Computed values

Ti2CrCoRh2Al2 (P-4m2) / r2SCAN meta-GGA / volume 13.7 Å³/atom
BiICl2 (#12) / r2SCAN+rVV10 / volume 35.2 Å³/atom
La5Cu19P12 (#189) / r2SCAN meta-GGA / volume 15.4 Å³/atom
Li2USe3 (#65) / r2SCAN meta-GGA / volume 25.1 Å³/atom
Cu5Au2Ga2 (#2) / r2SCAN meta-GGA / volume 14.1 Å³/atom
HgThF6 (#225) / r2SCAN meta-GGA / volume 23.2 Å³/atom
Ag4MnCl7 (#1) / r2SCAN+U / volume 22.2 Å³/atom
CoRhSb2 (#164) / r2SCAN meta-GGA / volume 17.9 Å³/atom
Ba3SnS4 (#221) / r2SCAN+rVV10 / volume 30.7 Å³/atom
AgScS2 (R3m) / r2SCAN meta-GGA / volume 19.6 Å³/atom
K2NaNpBr8 (#10) / r2SCAN+rVV10 / volume 35.5 Å³/atom
SrCaRh2Zn (#44) / r2SCAN meta-GGA / volume 21.2 Å³/atom
ReTc (#187) / r2SCAN meta-GGA / volume 14.5 Å³/atom
IrGe2 (#225) / r2SCAN meta-GGA / volume 17.3 Å³/atom
C12H22Si2 (#14) / r2SCAN+rVV10 / volume 9.3 Å³/atom
C12H12CuN12 (#15) / r2SCAN+rVV10 / volume 9.6 Å³/atom
VMn2Ir (Fm-3m) / r2SCAN meta-GGA / volume 13.8 Å³/atom
B17H17S2 (P-1) / r2SCAN+rVV10 / volume 9.5 Å³/atom [lab value: volume = 9.84 Å³/atom (150 K, diffraction)]
Na2CoPd2O6 (#12) / r2SCAN+U / volume 11.8 Å³/atom
Ag2Cu(SeO3)2 (#12) / r2SCAN+U+rVV10 / volume 14.7 Å³/atom
RbMnIBr2 (#11) / r2SCAN+U+rVV10 / volume 35.5 Å³/atom
ScMg2CSb (#123) / r2SCAN meta-GGA / volume 17.7 Å³/atom
NaCa2TcN4 (#31) / r2SCAN meta-GGA / volume 16.1 Å³/atom
In2VF4 (I4/mmm) / r2SCAN+U / volume 16.9 Å³/atom